Calculated properties

crystal; symmetry; case; observed; method; remark; result
Sn2Ge2Se3Te; P4/mmm; -; -; HSE06; -; calculated energy gap 0.00 eV
Si4GeCSn2; Cm, No. 8; (001)-plane biaxial strain: +0.75%; -; r²SCAN; -; volume 21.0 Å^3/atom
Mn4FeNiB4; C2/m, No. 12; -; -; WC; -; total magnetic moment per atom 0.65 Bohr magnetons per atom
HfVS3Se; -; two-dimensional structure; -; rev-vdW-DF2; doubtful: it includes the strain energy of another functional's geometry; E_f -1.13 eV/atom
TiMoRu2; P4/mmm, No. 123; -; -; LAK; doubtful: it includes the strain energy of another functional's geometry; E_f -0.30 eV/atom
Ta2W3CN4; Amm2; +1% uniaxial strain along [001]; -; PET-MAD-S 1.6 (machine-learned potential); -; volume 10.5 Å^3/atom
RbSbF6 (rubidium hexafluoroantimonate); R-3, No. 148; at the lattice parameters of CsSbF6; -; PBEsol; -; frequency of the lowest Γ-point optical mode (negative values denote imaginary frequencies) 32.84 cm^-1
PbSiCSn; Pmn21, No. 31; -; -; LDA; doubtful: it includes the strain energy of another functional's geometry; E_f 0.25 eV/atom
LaBi2FeO6; R3; -; -; PBE0; -; largest on-site spin moment 4.195 Bohr magnetons
Sr2TiZrO6; I4/m, No. 87; -; -; PBEsol; doubtful: it includes the strain energy of another functional's geometry; E_f -3.32 eV/atom
Ir4SiGe3; R3, No. 146; -; -; vdW-DF-cx; doubtful: it includes the strain energy of another functional's geometry; E_f -0.24 eV/atom
RbAgBr2; P-3m1, No. 164; -; -; HSE06+D3(BJ); -; calculated energy gap 3.58 eV
rock-salt CaTe; Fm-3m; -; -; r2SCAN+D3(BJ)-ATM; without LO-TO splitting; top zone-centre optical mode 164 cm^-1
La5YO9; Cm, No. 8; (010)-plane biaxial strain: -1.2%; -; MACE-MPA-0 (machine-learned potential); -; volume 15.9 Å^3/atom
ScZn2Se3F; P-6m2, No. 187; -; -; r²SCAN; -; "a-axis lattice constant 3.767 Å; c 10.02 Å; density 5.820 g/cc; average distance from each atom to its closest neighbor 2.507 Å; smallest first-neighbour distance of selenium 2.634 Å; maximum distance from Se to its first-shell neighbors 2.944 Å"
Ni3Cu3Sn2; R3m, No. 160; P = 5 GPa; -; PET-OMat-S (machine-learned potential); -; volume 13.2 Å^3/atom
AuGaTe2; R-3m, No. 166; -; -; PET-OMAD-S (machine-learned potential); -; E_f -0.12 eV/atom
SnWO5; I4mm, No. 107; -; -; PBEsol; doubtful; directionally averaged hole effective mass (harmonic mean) 1.514 m0
InTe (indium(II) telluride); -; two-dimensional structure; -; PBEsol; -; ionisation energy 5.49 eV
SnBi; I-4m2, No. 119; (100)-plane biaxial strain: +2.4%; -; PBEsol; doubtful; E_strained − E_unstrained 3.187 meV/atom
InGa2Al3P6; Pm, No. 6; -; -; PBEsol; -; "directionally averaged hole effective mass (harmonic mean) 0.297 m0; Voigt–Reuss–Hill shear modulus 44.70 GPa; E_VRH 113.5 GPa; Poisson's ratio from the Hill-averaged bulk and shear moduli 0.270; empirically estimated Vickers hardness 6.750 GPa"
Cd2SeTe; R3m, No. 160; P = 3 GPa; -; PBEsol; -; "a-axis lattice constant 4.366 Å; density 6.085 g/cc; average distance from each atom to its closest neighbor 2.633 Å; mean Cd-site bond distance (CN = 4) 2.676 Å"
delafossite AgInO2; R-3m; -; volume 14.63 Å³/atom (diffraction); PBE; -; volume 15.4 Å^3/atom
GeSi2N4; P21/m, No. 11; -; -; r²SCAN; -; calculated energy gap 4.23 eV